First-principles data

Q: What does DFT-PBEsol give for cubic H6K2Pd (Fm-3m, no. 225)?
A: The bulk modulus B is 17 GPa.

Q: What does DFT-PBEsol give for trigonal C3Si2Ta (P3m1, no. 156) (uniaxial strain ∥ [0001]: +2%, transverse dimensions constant)?
A: The density of states within about 0.2 eV of the Fermi energy is 0.425 states/eV per atom, the elastic strain energy is 6.174 meV atom⁻¹ and the uniaxial stress σ (positive in tension) is 8.323 GPa.

Measurements on TiNi2Sn (Fm-3m) find a formation enthalpy of -187 kJ/mol (298 K, direct reaction calorimetry).
Q: What does r2SCAN+rVV10 give for TiNi2Sn (Fm-3m)?
A: The formation energy per atom is -0.46 eV/atom.

Q: What does DFT (r2SCAN) give for monoclinic Na2SScSe3Y (Pm, no. 6)?
A: The static dielectric constant ε0 is 14.5.

Q: What does TPSS give for Ta4InGeN2 (P-6m2)?
A: The density of states within about 0.2 eV of the Fermi energy is 0.414 states/eV per atom.

Q: What does hybrid DFT (HSE06) give for HfTi2C2 (R-3m)?
A: The density of states within about 0.2 eV of the Fermi energy is 0.446 states/eV per atom.

Task: estimate the r2SCAN+rVV10 result for rhombohedral Au2CuIn4 (R-3m, no. 166).
Answer: atomic volume 21.5 Å3/atom

Task: estimate the DFT-PBEsol result for In2GaAlP4 (Cm) (-2.4% biaxial strain in the (100) plane) (remark: without LO-TO splitting).
Answer: highest-frequency Γ mode without LO–TO splitting 430 cm^-1

Task: estimate the HSE03 result for SrCuGa (P63/mmc).
Answer: atomic volume 24.7 Å3/atom

Task: estimate the DFT (LDA) result for orthorhombic Cd2S3Sn2Te (Amm2, no. 38).
Answer: atomic volume 23.1 Å3/atom

Q: What does DFT (LDA) give for PdAuZn (I4mm)?
A: The density of states within about 0.2 eV of the Fermi energy is 0.314 states/eV per atom and the ⟨vF⟩ is 8.348 10⁵ m/s.

Task: estimate the DFT-PBEsol result for tetragonal Cu2HgPbTe4 (I-42m, no. 121).
Answer: atomic volume 30.3 Å3/atom